Computed values

According to HISS, Rb2AgAlBr6 (space group Fm-3m) has a calculated band gap of 3.02 eV.

At the DFT-HSE06 level, ZrN (zirconium mononitride) (space group P-62m) (+2.4% biaxial (0001) strain at constant perpendicular cell length) shows a calculated band gap of 0.00 eV. As measured, unstrained ZrN (phase not stated) has a band gap of 0 eV (metallic, no gap).

At the SCAN+rVV10 level, TiMoS2Te2 (space group P3m1) (+1.5% shear strain between [11-20] and [0001]) shows a calculated band gap of 0.00 eV.

According to HSEsol, inverse Heusler Co2NiGa has a calculated band gap of 0.00 eV.

According to HSEsol, HfZrTiN2 (space group R3m) has a calculated band gap of 0.00 eV.

According to DFT-r2SCAN, chalcopyrite CuGaS2 (space group I-42d) has a calculated band gap of 1.25 eV. Measurements on it find a band gap of 2.4 eV (chalcopyrite, direct).

According to DFT-r2SCAN, SrB2Te4 (space group Cccm) has a calculated band gap of 0.54 eV.

At the DFT-HSE06 level, In3GaAl2N6 (space group P3m1) shows a calculated band gap of 1.56 eV.

At the DFT-r2SCAN level, Mg2AgInSe4 (space group Cm) shows a calculated band gap of 0.59 eV.

According to DFT-HSE06, Fr2ZnF5 (space group P4/mmm) (+1% uniaxial strain along [110]) has a calculated band gap of 0.00 eV.

According to DD-r²SCANH, SrTe (strontium monotelluride) (space group P63/mmc) (at 1.5 GPa) has a calculated band gap of 3.13 eV. Experiment gives SrTe (Fm-3m) at ambient pressure a smallest direct gap of 3.6 eV (optical spectroscopy).

At the DFT-r2SCAN level, NbTi2Mo (space group Fm-3m) shows a calculated band gap of 0.00 eV.